crystal & space group & case & method & remark & result & experiment \\
\hline
half-Heusler ScPtSb & - & - & DFT (r2SCAN) & - & net magnetization 0.00 μB per atom & - \\
beta-BaMo$_{2}$TeO$_{9}$ & - & - & DFT (r2SCAN) & - & atomic volume 14.2 Å³ per atom & volume = 14.07 Å³/atom (293 K, diffraction) \\
RbMg$_{4}$As$_{3}$ & P4/mmm & - & DFT (r2SCAN) & - & shear modulus 16.4 GPa; Young's modulus 41.3 GPa & - \\
Y$_{2}$P$_{4}$O$_{13}$ & C222$_{1}$ & - & G0W0@r²SCAN, before the exciton & - & theoretical fundamental gap from G0W0 without electron–hole interaction 9.06 eV & - \\
BiIrO$_{4}$ & C2/c & - & DFT (r2SCAN) & - & formation enthalpy -1.03 eV per atom & - \\
BaAl(BO$_{3}$)F$_{2}$ & P6$_{3}$/m & - & AFQMC on cohesion (against r²SCAN) & - & ΔE$_{coh}$ (AFQMC − DFT) -0.05 eV per atom & - \\
YFeW$_{2}$O$_{8}$ & P$\bar{1}$ & - & r²SCAN+U & - & maximum local magnetic moment 3.34 μ_B; saturation magnetic polarisation J$_{s}$ 0.00 T; FM stabilisation energy against the most favourable competing order -46 meV per magnetic atom & - \\
Cu$_{13}$Ga$_{2}$ & P$\bar{1}$ & - & DFT (r2SCAN) & - & formation enthalpy -0.05 eV per atom & - \\
CaAgAsO$_{4}$ & Cmcm & - & DFT (r2SCAN) & - & atomic volume 13.9 Å³ per atom & - \\
Sr4BiAsO & I4mm & - & hybrid DFT (HSE06) & - & theoretical bandgap 1.66 eV & - \\
SrSi7P10 & P1 & - & hybrid DFT (HSE06) & - & theoretical minimum direct band gap 1.48 eV & - \\
CaB$_{2}$C$_{6}$ & Fmm2 & - & r²SCAN+rVV10 & - & formation enthalpy -0.20 eV per atom & - \\
KRhCd$_{3}$ & Cmmm & - & DFT (r2SCAN) & - & atomic volume 26.5 Å³ per atom & - \\
Ag$_{2}$GaBS$_{4}$ (121) surface & I$\bar{4}$ & - & DFT (r2SCAN) & - & surface energy 0.53 J/m^2 & - \\
HgZn2Te3 & Cc & (010) surface & r²SCAN+rVV10 & - & surface energy 0.35 J/m^2 & - \\
Nb$_{3}$Al$_{2}$ (201) surface & P4/mbm & - & DFT (r2SCAN) & - & work function φ 4.47 eV & - \\
AgCuS & Cmcm & - & hybrid DFT (HSE06) & - & theoretical bandgap 1.11 eV & AgCuS (room-temperature orthorhombic (beta), Cmc21): band gap = 1.25 eV (powder, 300 K, diffuse reflectance) \\
Ti$_{4}$MoCo & Cmmm & - & DFT (r2SCAN) & - & atomic volume 15.6 Å³ per atom & - \\
BaCo$_{2}$Ge$_{2}$ (105) surface & I4/mmm & nonmagnetic calculation & DFT (PBEsol) & - & surface energy 1.12 J/m^2 & - \\
D019 Co3Pt & P63/mmc & - & DFT (r2SCAN) & - & formation enthalpy -0.12 eV per atom & - \\
ordered Mg$_{7}$Ga$_{0.5}$Al$_{0.5}$ & P$\bar{6}$m2 & - & DFT (r2SCAN) & - & atomic volume 21.5 Å³ per atom & - \\
Bi$_{3}$AlSb$_{2}$O$_{11}$ & Pc & - & hybrid DFT (HSE06) & - & theoretical bandgap 4.29 eV & - \\
Ba$_{3}$Bi$_{2}$TeO$_{9}$ (10$\bar{1}$0) surface & P$\bar{3}$c1 & - & DFT (r2SCAN) & - & surface energy 0.74 J/m^2 & - \\
CN & P6$_{3}$/mmc & - & DFT (r2SCAN) & - & net magnetization 0.00 μB per atom & - \\
SrGaAsO & P63mc & - & DFT (r2SCAN) & - & atomic volume 20.7 Å³ per atom & - \\
Ti4H5 & P-42m & - & DFT (r2SCAN) & the crystal is unstable & energy cost of H$_{2}$ loss 1.41 eV per molecule & - \\
monoclinic NaSbS$_{2}$ (111) surface & - & - & r²SCAN+rVV10 & - & surface energy 0.38 J/m^2 & - \\
PaZn$_{3}$ (0001) surface & P6$_{3}$/mmc & - & DFT (r2SCAN) & - & work function φ 3.82 eV & - \\
TiMn$_{6}$Al$_{5}$ & Immm & - & DFT (r2SCAN) & - & crystallographic density D$_{x}$ 4.98 g cm⁻³; energy relative to competing phases 17 meV atom⁻¹; atomisation energy per atom 3.81 eV per atom; density of states at the Fermi energy 0.47 per eV per atom & - \\
La$_{12}$Ni$_{6}$Zn & Im$\bar{3}$ & - & DFT (r2SCAN) & - & bulk modulus B$_{0}$ 38 GPa & - \\
InAlO$_{3}$ & R3c & - & DFT (r2SCAN) & - & formation enthalpy -2.52 eV per atom & - \\
CuInSiS$_{4}$ & I$\bar{4}$ & - & DFT (r2SCAN) & - & crystallographic density D$_{x}$ 3.65 g cm⁻³; energy relative to competing phases -8 meV atom⁻¹; atomisation energy per atom 3.94 eV per atom & - \\